Q: What does PET-OMAD-S (machine-learned potential) give for Ni₅Ge₃ (C2/c)?
A: The volume is 12 Å³ per atom.

Q: What does PBE+D3(BJ) give for Mo2Re2S5Se3 (Pm) (+1.5% shear strain between [010] and [001])?
A: The shear stress is 0.359 GPa.

Q: What does DFT-PBE give for Sr₃Ru₂O₅Br₂ (I4/mmm) (-3% biaxial strain in the (001) plane)?
A: The density of states within about 0.4 eV of the Fermi level is 0.568 states/eV per atom.

Q: What does PW91+U give for SrFeCO2 (P4/mmm) (-3% uniaxial strain along [001])?
A: The volume is 12 Å³ per atom.

In the lab, MoAlB (Cmcm) shows a volume of 11.61 Å³/atom (diffraction).
Task: estimate the SevenNet-l3i5 (machine-learned potential) result for MoAlB MAB phase.
Answer: volume 12 Å³ per atom

Task: estimate the PBE+D3(BJ) result for MoCrS4 (P-6m2) (remark: doubtful: the gap is so narrow that the bands may be inverted).
Answer: mean electron effective mass 1.22 electron masses

Q: What does r2SCAN+rVV10 give for SnSi₃ (P4̄m2)?
A: The volume is 23 Å³ per atom.

As measured, CdSe0.25S0.75 (alloy, P63mc) has a refractive index of 2.32 (film, transmission).
Task: estimate the PBEsol+D3(BJ) result for Cd₄SeS₃ (P4̄3m) (remark: doubtful).
Answer: mean electronic relative permittivity 7.388 and long-wavelength refractive index (mean over directions) 2.718

Q: What does r2SCAN+SOC give for Nb₂CAl MAX phase (P6₃/mmc)?
A: The density of states within about 0.2 eV of the Fermi level is 0.372 states/eV per atom.

Task: estimate the DFT-PBE result for VWC₂ (P6̄m2).
Answer: density 9.352 g/cm³, mean distance to the nearest neighbour 2.053 Å, lattice constant a 3.556 Å, lattice constant c 4.196 Å and mean distance from the W site to its 5 nearest neighbours 2.071 Å

Q: What does DFT-PBE give for CdCu2O3 (P3m1)?
A: The volume is 13 Å³ per atom.

Task: estimate the SevenNet-0 (machine-learned potential) result for Pd₂Co₃ (I4/mmm) (remark: without LO-TO splitting).
Answer: highest zone-center phonon frequency 240 cm⁻¹

Task: estimate the DFT-PBE result for Li₂VInO₄ (P2/m).
Answer: mean distance from the In site to its 6 nearest neighbours 2.188 Å

Task: estimate the PET-OMat-S+D3(BJ) (machine-learned potential) result for ZrPtS₄ (C2/m).
Answer: bulk modulus 43 GPa

Task: estimate the DFT-PBEsol result for BaTi2Sb2S (P4/mmm).
Answer: net magnetic moment 0.3 μB per atom

Task: estimate the DFT-PBEsol result for WS3 (P4/ncc).
Answer: elastic constant C33 12.78 GPa, elastic constant C44 4.24 GPa and Poisson's ratio (Hill average) 0.222